| formula | symmetry | theory | result | experimental value |
|---|---|---|---|---|
| BaPd6Ge4 | P-6m2 | DFT-r2SCAN | average partial charge on barium by Bader partitioning 1.24 e; average partial charge on palladium by Bader partitioning -0.33 e; average partial charge on germanium by Bader partitioning 0.19 e | - |
| AsNiTa$_{4}$ | I422, tetragonal | DFT-r2SCAN | n(As 4p) per atom summed over filled states 3.6; occupied As 4p band centre relative to E$_{F}$ -5.69 eV | - |
| spinel CdGa$_{2}$O$_{4}$ | Fd$\bar{3}$m, cubic | DFT-r2SCAN | calculated E$_{g}$^dir 2.46 eV | band gap = 3.5 eV (powder, diffuse reflectance) |
| Au$_{7}$Ca$_{2}$Sn$_{2}$ | C2/m, monoclinic | DFT-r2SCAN | intensity reflection coefficient at 450 nm 56 %; intensity reflection coefficient at 550 nm 62 %; intensity reflection coefficient at 633 nm 65 %; intensity reflection coefficient at 650 nm 66 % | - |